At the MACE-MPA-0 (machine-learned potential) level, MgZn2CdO4 (No. 6) shows a shear modulus (VRH average) of 27.21 GPa, a Hill-averaged Young's modulus of 74.74 GPa, a maximum zone-centre vibrational frequency of the computational cell of 559.4 cm⁻¹, a mixing energy relative to MgZn3O4 and MgCd3O4 in the Amm2 structure of 16.09 meV per atom, a VRH Poisson's ratio of 0.373 and a polycrystalline longitudinal sound velocity of 5.249 km/s.
At the DFT-r2SCAN level, BaSrTiSnO6 (F-43m) shows a shear modulus (VRH average) of 107.4 GPa, a Hill-averaged Young's modulus of 266.9 GPa and a maximum zone-centre vibrational frequency of the computational cell of 793.9 cm⁻¹.
According to PET-OMat-S (machine-learned potential), Nb6PbSi (No. 200) has a shear modulus (VRH average) of 55.00 GPa, a Hill-averaged Young's modulus of 147.2 GPa, a maximum zone-centre vibrational frequency of the computational cell of 235.7 cm⁻¹, a VRH Poisson's ratio of 0.338, a polycrystalline longitudinal sound velocity of 4.983 km/s and a shear sound speed (polycrystalline) of 2.466 km/s.
At the SevenNet-l3i5+D3(BJ) (machine-learned potential) level, YSc2In3N6 (C2/m) shows a shear modulus (VRH average) of 89.03 GPa, a Hill-averaged Young's modulus of 229.4 GPa, a VRH Poisson's ratio of 0.288, a polycrystalline longitudinal sound velocity of 6.691 km/s, a shear sound speed (polycrystalline) of 3.650 km/s and a ΘD (elastic) of 521.2 K.
At the PBE+D3(BJ) level, 1T-SnSe2 (P-3m1) shows a shear modulus (VRH average) of 19.65 GPa, a Hill-averaged Young's modulus of 49.50 GPa, an elastic constant C11 of 102.8 GPa, an elastic constant C12 of 28.26 GPa, an elastic constant C13 of 17.79 GPa and an elastic constant C33 of 31.00 GPa.
At the SevenNet-l3i5 (machine-learned potential) level, WGeSi (I4mm) shows a shear modulus (VRH average) of 94.18 GPa, a Hill-averaged Young's modulus of 246.7 GPa, an elastic constant C11 of 300.9 GPa, an elastic constant C12 of 235.1 GPa, an elastic constant C13 of 94.50 GPa and an elastic constant C33 of 494.8 GPa.
According to PET-MAD-S 1.6+D3(BJ) (machine-learned potential), Zr2Br3Cl5 (P1) has a shear modulus (VRH average) of 6.90 GPa, a Hill-averaged Young's modulus of 17.37 GPa, a maximum zone-centre vibrational frequency of the computational cell of 387.6 cm⁻¹, a mixing energy relative to ZrCl4 and ZrBr4 in the P2/c structure of -0.815 meV per atom and a VRH Poisson's ratio of 0.258.
According to DFT-PBE, Mg6As2BiSb (Fmm2) has a shear modulus (VRH average) of 18.59 GPa, a Hill-averaged Young's modulus of 47.96 GPa, a maximum zone-centre vibrational frequency of the computational cell of 304.3 cm⁻¹ and a mixing energy relative to Mg3AsSb and Mg3AsBi in the Pm structure of -0.150 meV per atom.
According to DFT-PBE, chalcopyrite ZnGeP2 (No. 122) has a shear modulus (VRH average) of 47.07 GPa, a Hill-averaged Young's modulus of 116.8 GPa, an elastic constant C11 of 117.7 GPa, an elastic constant C12 of 53.99 GPa, an elastic constant C13 of 53.49 GPa and an elastic constant C33 of 118.8 GPa.
At the PET-OMat-S (machine-learned potential) level, InGaAlAs3 (P3m1) shows a shear modulus (VRH average) of 32.30 GPa, a Hill-averaged Young's modulus of 81.46 GPa, an elastic constant C11 of 104.4 GPa, an elastic constant C12 of 34.52 GPa, an elastic constant C13 of 29.64 GPa and an elastic constant C33 of 114.5 GPa.
According to DFT-PBEsol, pyrite-type SnO2 (Pa-3) has a shear modulus (VRH average) of 105.4 GPa, a Hill-averaged Young's modulus of 271.1 GPa, an elastic constant C11 of 343.9 GPa, an elastic constant C12 of 145.6 GPa, an elastic constant C44 of 109.7 GPa and a VRH Poisson's ratio of 0.287. In the lab, SnO2 (P42/mnm) shows a shear modulus of 98 GPa (polycrystal, ultrasonic), a Young's modulus of 263 GPa (298 K) and a Poisson's ratio of 0.29 (single crystal, Voigt-Reuss-Hill average of ultrasonic elastic constants).
At the GFN1-xTB (tight binding) level, Ga6BiPO14 (No. 160) shows a shear modulus (VRH average) of 32.36 GPa, a Hill-averaged Young's modulus of 86.69 GPa, an elastic constant C11 of 156.8 GPa, an elastic constant C12 of 78.61 GPa, an elastic constant C13 of 52.03 GPa and an elastic constant C33 of 138.7 GPa.
At the GFN1-xTB (tight binding) level, Sn2GeSi (No. 115) shows a shear modulus (VRH average) of 17.71 GPa, a Hill-averaged Young's modulus of 48.76 GPa, an elastic constant C11 of 90.29 GPa, an elastic constant C12 of 54.13 GPa, an elastic constant C13 of 55.45 GPa and an elastic constant C33 of 83.35 GPa.
According to PET-OMat-S+D3(BJ) (machine-learned potential), CdZnW2O8 (No. 3) has a shear modulus (VRH average) of 47.83 GPa and a Hill-averaged Young's modulus of 128.2 GPa.
According to PET-OMAD-S (machine-learned potential), SnPbSi2 (P3m1) has a shear modulus (VRH average) of 25.52 GPa, a Hill-averaged Young's modulus of 65.85 GPa, an elastic constant C11 of 86.83 GPa, an elastic constant C12 of 38.94 GPa, an elastic constant C13 of 28.69 GPa and an elastic constant C33 of 104.6 GPa.
At the MACE-MPA-0 (machine-learned potential) level, Ba2TaSnO6 (No. 123) shows a shear modulus (VRH average) of 71.52 GPa, a Hill-averaged Young's modulus of 173.1 GPa, an elastic constant C11 of 222.8 GPa, an elastic constant C12 of 56.97 GPa, an elastic constant C13 of 46.64 GPa and an elastic constant C33 of 161.2 GPa.
According to DFT-PBE, CdSe (No. 225) has a shear modulus (VRH average) of 27.23 GPa, a Hill-averaged Young's modulus of 71.11 GPa, an elastic constant C11 of 103.5 GPa, an elastic constant C12 of 39.84 GPa, an elastic constant C44 of 24.53 GPa and a VRH Poisson's ratio of 0.306. Measurements on CdSe (P63mc) find a shear modulus of 15.3 GPa, a Young's modulus of 42 GPa and a Poisson's ratio of 0.37.
At the PBE+D3(BJ) level, CaCdI4 (No. 10) shows a shear modulus (VRH average) of 8.00 GPa, a Hill-averaged Young's modulus of 20.44 GPa and a VRH Poisson's ratio of 0.278.
According to PET-OMAD-S+D3(BJ) (machine-learned potential), In4Al2Ga2S3Se5 (Pm) has a shear modulus (VRH average) of 18.07 GPa, a Hill-averaged Young's modulus of 46.50 GPa, a maximum zone-centre vibrational frequency of the computational cell of 399.3 cm⁻¹, a mixing energy relative to In4Ga4S3Se5 and In4Al4S3Se5 in the Pm structure of -12.23 meV per atom and a VRH Poisson's ratio of 0.287.
According to DFT-PBEsol, B3 AlAs has a shear modulus (VRH average) of 39.32 GPa, a Hill-averaged Young's modulus of 99.87 GPa, an elastic constant C11 of 107.9 GPa, an elastic constant C12 of 54.60 GPa, an elastic constant C44 of 51.01 GPa and a VRH Poisson's ratio of 0.270. In the lab, it shows a shear modulus of 42.4 GPa, a Young's modulus of 116 GPa, a C11 of 119.3 GPa (zinc blende, 300 K), a C12 of 57.5 GPa (zincblende), a C44 of 59.5 GPa (zinc blende, 300 K) and a Poisson's ratio of 0.27.
At the SevenNet-l3i5+D3(BJ) (machine-learned potential) level, BiSb5Se2Te7 (No. 8) shows a shear modulus (VRH average) of 15.59 GPa, a Hill-averaged Young's modulus of 40.80 GPa and a VRH Poisson's ratio of 0.309.
According to PET-OMat-S (machine-learned potential), Al5GaN4P2 (No. 157) has a shear modulus (VRH average) of 76.24 GPa, a Hill-averaged Young's modulus of 191.4 GPa, an elastic constant C11 of 238.5 GPa, an elastic constant C12 of 82.28 GPa, an elastic constant C13 of 68.21 GPa and an elastic constant C33 of 258.2 GPa.
According to PBE+D3(BJ), Sn5ZnO6 (No. 25) has a shear modulus (VRH average) of 20.79 GPa and a Hill-averaged Young's modulus of 52.48 GPa.
According to MACE-MPA-0 (machine-learned potential), Li2Al2SeS3 (Pm) has a shear modulus (VRH average) of 18.53 GPa, a Hill-averaged Young's modulus of 47.74 GPa, a maximum zone-centre vibrational frequency of the computational cell of 549.7 cm⁻¹ and a mixing energy relative to LiAlS2 and LiAlSe2 in the R3m structure of -10.96 meV per atom.
At the PET-OMat-S (machine-learned potential) level, Ga5AlAsSb5 (Cm) shows a shear modulus (VRH average) of 28.51 GPa, a Hill-averaged Young's modulus of 70.88 GPa, a VRH Poisson's ratio of 0.243 and an empirical Vickers hardness estimate of 4.305 GPa.
According to PET-MAD-S 1.6+D3(BJ) (machine-learned potential), HfZrCl8 (No. 3) has a shear modulus (VRH average) of 7.95 GPa, a Hill-averaged Young's modulus of 19.64 GPa and a VRH Poisson's ratio of 0.235.
At the EAM (force field) level, Co3NiAg4Cu8 (No. 156) shows a shear modulus (VRH average) of 32.45 GPa, a Hill-averaged Young's modulus of 89.70 GPa, an elastic constant C11 of 164.4 GPa, an elastic constant C12 of 111.7 GPa, an elastic constant C13 of 90.86 GPa and an elastic constant C33 of 230.2 GPa.
At the SevenNet-0 (machine-learned potential) level, WMoN2 (No. 156) shows a shear modulus (VRH average) of 32.01 GPa, a Hill-averaged Young's modulus of 92.54 GPa, an elastic constant C11 of 333.6 GPa, an elastic constant C12 of 222.7 GPa, an elastic constant C13 of 225.6 GPa and an elastic constant C33 of 624.9 GPa.
At the DFT-PBEsol level, Ge3N4 (No. 220) shows a shear modulus (VRH average) of 99.95 GPa, a Hill-averaged Young's modulus of 254.8 GPa, an elastic constant C11 of 261.1 GPa, an elastic constant C12 of 151.9 GPa, an elastic constant C44 of 149.8 GPa and a VRH Poisson's ratio of 0.275. Experiment gives Ge3N4 (Fd-3m) a shear modulus of 188 GPa (laser ultrasonics).
At the PET-OMat-S (machine-learned potential) level, Te5Se3 (No. 139) shows a shear modulus (VRH average) of 13.35 GPa, a Hill-averaged Young's modulus of 37.22 GPa, a maximum zone-centre vibrational frequency of the computational cell of 146.9 cm⁻¹, a VRH Poisson's ratio of 0.394, a polycrystalline longitudinal sound velocity of 3.480 km/s and a shear sound speed (polycrystalline) of 1.457 km/s.
According to PET-OMat-S (machine-learned potential), TaNbN2 (No. 5) has a shear modulus (VRH average) of 215.0 GPa, a Hill-averaged Young's modulus of 530.5 GPa, a maximum zone-centre vibrational frequency of the computational cell of 572.4 cm⁻¹, a VRH Poisson's ratio of 0.234, a polycrystalline longitudinal sound velocity of 7.379 km/s and a shear sound speed (polycrystalline) of 4.351 km/s.
According to PET-OMat-S (machine-learned potential), BaNi2PAs (No. 107) has a shear modulus (VRH average) of 28.78 GPa, a Hill-averaged Young's modulus of 75.66 GPa, an elastic constant C11 of 125.3 GPa, an elastic constant C12 of 22.94 GPa, an elastic constant C13 of 56.72 GPa and an elastic constant C33 of 88.63 GPa.